Calculated properties

LaRhSn in No. 189 by DFT-HSE06 → theoretical energy gap 0.00 eV [lab value: band gap 0 eV (a metal, no gap)]
TiRu2Ge, (110)-oriented film, film thickness ~8 Å by DFT-HSE06 → theoretical energy gap 0.00 eV